First-principles data

cubic FeIrMn$_{2}$ in Fm-3m, cubic (+0.5% uniaxial strain along [001]) was studied in SevenNet-l3i5 (machine-learned potential), where its volume equals 12.8 Å³/atom.
Within DFT (LDA), rhombohedral ordered AlTe$_{0.5}$Se$_{0.5}$ in R3m, rhombohedral is found to have a volume of 26.6 Å³/atom.
Within PET-MAD-S 1.6 (machine-learned potential), antifluorite magnesium germanide in Fm-3m, cubic (at 0.5 GPa) is found to have a volume of 21.3 Å³/atom.
tetragonal ordered HgSe$_{0.8}$Te$_{0.2}$ in I-4m2, tetragonal (+1% uniaxial strain along [100]) was studied in Stillinger-Weber (force field), where its volume equals 29.3 Å³/atom.
BaPbSn2O6 in P4/mmm was studied in MACE-MPA-0 (machine-learned potential), where its volume equals 14.3 Å³/atom.
Cu2InAlO4 in Imm2 (-3% biaxial strain in the (100) plane) was studied in DFT-PBEsol, where its volume equals 11.4 Å³/atom.
NaCl-type lithium hydride was studied in PBE+D3, where its volume equals 7.5 Å³/atom. In the lab, LiH (Fm-3m) shows a volume of 8.16 Å³/atom (diffraction).
Within DFT-PBE, L12 NiPt3 in Pm-3m (-2.4% biaxial strain in the (110) plane) is found to have a volume of 14.3 Å³/atom.